Simulation summary

With PBEsol, we obtain for the barium manganese germanide BaMn$_{2}$Ge$_{2}$ (I4/mmm, tetragonal) (+2% biaxial strain parallel to (001)) a cell length a of 4.109 Å, a c of 12.08 Å, a D$_{calc}$ of 6.391 g/cc, a ⟨d$_{NN}$⟩ of 2.604 Å, a minimum first-shell distance around Ge of 2.405 Å and a longest Ge–neighbour distance in the first coordination sphere of 2.405 Å. Experimentally, unstrained BaMn2Ge2 (I4/mmm) has a = 4.473, c = 10.98 Å (270 K, neutron powder diffraction).

With r2SCAN, we obtain for the Sr-Ag-Sn compound Sr$_{4}$Ag$_{3}$Sn (Pmm2, orthorhombic) a cell length a of 4.522 Å, a length of lattice vector b of 4.834 Å, a c of 11.97 Å, a D$_{calc}$ of 5.031 g/cc, a ⟨d$_{NN}$⟩ of 3.140 Å and a minimum first-shell distance around Sn of 2.949 Å.